TiCo₂Si₆ [P-3m1], -3% (11-20) biaxial strain
functional: r2SCAN
lattice strain perpendicular to the (11-20) planes: 2.564 %

CdSiP₂ chalcopyrite
functional: GLLB-SC
calculated smallest valence-to-conduction band gap at the same k-point: 2.370 eV
experiment: smallest direct gap 2.71 eV (chalcopyrite, 90 K, thermoreflectance)

Sc₂Rh₄ZnPb [R-3m]
functional: PET-OMat-S (machine-learned potential)
lowest zone-center optical phonon frequency (negative if imaginary): 93.27 cm-1

Pb5Hf3Ti2O15 [R3m], at 10 GPa
functional: SevenNet-0+D3(BJ) (machine-learned potential)
volume: 12.8 Å³ per atom

fergusonite LuNbO₄ [C2/c], -2% uniaxial strain parallel to [010]
functional: MACE-MPA-0+D3(BJ) (machine-learned potential)
strain energy per atom: 3.150 meV/atom
uniaxial normal stress (compression negative): -4.335 GPa

CaV₂In₄ [I4/mmm]
functional: r2SCAN
remark: not the ground state
calculated E_g: 0.00 eV

Cs2Na2HgSb2 [R-3m]
functional: PBEsol
remark: without LO-TO splitting
ω_max(Γ): 195 cm-1

PbSn₂HgTe₄ [Cmmm]
functional: PET-OMat-S (machine-learned potential)
volume: 32.5 Å³ per atom

Mn₃Pt₂Fe₃ [R-3m]
functional: HISS
remark: not the ground state; doubtful: the run may have ended in a false, metastable or unconverged electronic or spin state
density of electronic states g(E) within roughly 0.2 eV on either side of the Fermi level: 0.204 states/eV per atom
degree of spin polarisation around E_F: 14.46 %
max. atomic spin moment m_s: 4.034 μB

Cr₄BC [P4/mbm]
functional: optB86b-vdW
density of electronic states g(E) within roughly 0.4 eV on either side of the Fermi level: 0.860 states/eV per atom

Sc₄Y₃Te [Cmmm]
functional: TM
density of electronic states g(E) within roughly 0.2 eV on either side of the Fermi level: 1.560 states/eV per atom

C₁₄H₁₄Cl₂HgN₂O [P-1], at 3 GPa
functional: HSE06+D3
volume: 9.5 Å³ per atom
experiment: C14H14Cl2HgN2O (P-1) at ambient pressure: volume 11.55 Å³/atom (293 K, diffraction)

Rh₅Co [P4/mmm], -1% uniaxial strain parallel to [001]
functional: PBEsol
total magnetic moment per atom: 0.00 μ_B/atom

ScTi₄Tl₅ [P4/mmm]
functional: PET-OMat-S (machine-learned potential)
E_f: 0.05 eV/atom

CaY₃Al₈ [R3m], -1% (0001) biaxial strain
functional: r2SCAN+rVV10
density of electronic states g(E) within roughly 0.4 eV on either side of the Fermi level: 0.497 states/eV per atom

CuAu-type In₀.₅Ga₀.₅As
functional: HSE03
calculated smallest valence-to-conduction band gap at the same k-point: 0.492 eV
experiment: In0.5Ga0.5As (alloy, F-43m): band gap 0.72 eV (polycrystal, 300 K, direct, n = 5e16 to 2.5e18 cm-3, photoconductivity)

UNiGa₅ [P4/mmm]
functional: PBEsol
remark: not the ground state
theoretical density: 9.187 g/cm3
average nearest-neighbor distance: 2.593 Å
cell parameter a: 4.180 Å
length of lattice vector c: 6.675 Å
average Ni-site bond length (8 nearest neighbors): 2.465 Å
experiment: a = 4.237, c = 6.785 Å (HoGa5Co type)

NbMn₈Ni₃ [P3m1]
functional: PBEsol+DMFT
long-time d-shell moment in the paramagnet (maximum over sites): 0.684 μB
largest instantaneous d-shell magnetic moment: 2.122 μB
quasiparticle mass enhancement: 1.698

YNiGe₂ [Cmcm]
functional: MACE-MPA-0 (machine-learned potential)
volume: 18.1 Å³ per atom

HfTiSiGe [P2₁/m]
functional: r2SCAN
volume: 16.4 Å³ per atom

Hf4Se3Te5, sheet, -0.75% biaxial strain in its plane
functional: r2SCAN
average nearest-neighbor distance: 2.751 Å
z_max − z_min of the atomic positions: 3.670 Å
shortest Se nearest-neighbour distance: 2.656 Å
longest Se bond length in the first coordination shell: 2.668 Å

Mn3Ta5 [P4/mmm]
functional: MACE-MPA-0 (machine-learned potential)
Voigt–Reuss–Hill shear modulus: 98.49 GPa
polycrystalline Young's modulus (Hill): 262.3 GPa
elastic tensor component C11: 420.7 GPa
elastic tensor component C12: 210.7 GPa
elastic tensor component C13: 174.2 GPa
elastic tensor component C33: 384.5 GPa

TaMn₂Ga [P4/mmm]
functional: r2SCAN+SOC
total magnetic moment per atom: 0.85 μ_B/atom

PdCu₂Sn₄ [R-3m]
functional: PET-OMat-S (machine-learned potential)
bulk modulus K: 79 GPa